First-principles data

We ran DFT-PBE on orthorhombic Cs₃BrI₂ (#65) (remark: doubtful: it includes the strain energy of another functional's geometry) and found that its formation energy is -1.7 eV/atom.
When monoclinic ordered Mg₀.₅Zn₀.₅SiN₂ (#7) is calculated with PET-OMat-S (machine-learned potential), the formation energy is -1.0 eV/atom.
We ran DFT-PBE on orthorhombic V₃NbO₁₀ (#38) and found that its formation energy is -2.3 eV/atom.
We ran DFT-PBEsol on hexagonal InAl₃C₃ (#187) and found that its formation energy is 0.3 eV/atom.
When rhombohedral PtCoOSe (#160) is calculated with DFT-PBE, the formation energy is -0.3 eV/atom.
We ran DFT (r2SCAN) on monoclinic ordered Hf₀.₅Zr₀.₅O₂ (#4) and found that its formation energy is -3.9 eV/atom.
When tetragonal TiCoNiSi₂ (#119) is calculated with DFT-PBE (remark: doubtful: it includes the strain energy of another functional's geometry), the formation energy is -0.6 eV/atom.
When monoclinic Sc₃B₅As₄P₄ (#6) is calculated with PET-OMat-S (machine-learned potential), the formation energy is -0.3 eV/atom.
We ran PET-MAD-S 1.6 (machine-learned potential) on rhombohedral InNbSi₂ (#160) and found that its formation energy is 0.2 eV/atom.
Experiment gives YTaO4 (P2/c) a formation enthalpy of -2067 kJ/mol (M' monoclinic, powder, 298 K, oxide melt solution calorimetry with literature oxide enthalpies). When M'-type yttrium tantalate is calculated with PW91 (remark: doubtful: it includes the strain energy of another functional's geometry), the formation energy is -3.4 eV/atom.
In the lab, LaB6 (Pm-3m) shows a formation enthalpy of -400 kJ/mol (cubic hexaboride). We ran DFT (LDA) on cubic LaB₆ (lanthanum hexaboride) (#221) (remark: doubtful: it includes the strain energy of another functional's geometry) and found that its formation energy is -0.6 eV/atom.
When monoclinic ordered Ge₀.₁Si₀.₉ (#8) is calculated with SCAN (remark: doubtful: it includes the strain energy of another functional's geometry), the formation energy is 0.0 eV/atom.
When cubic indium zinc sulfide (#227) is calculated with MACE-MPA-0 (machine-learned potential), the formation energy is -0.6 eV/atom.
We ran PW91 on Al2NP (P3m1) (remark: doubtful: it includes the strain energy of another functional's geometry) and found that its formation energy is -0.8 eV/atom.
When monoclinic ordered W₀.₂₅Mo₀.₇₅S₂ (#6) is calculated with PBE+D3(BJ), the formation energy is -1.0 eV/atom.
We ran SevenNet-l3i5 (machine-learned potential) on orthorhombic ordered Zr₀.₅Ti₀.₅AlSb (#22) and found that its formation energy is -0.4 eV/atom.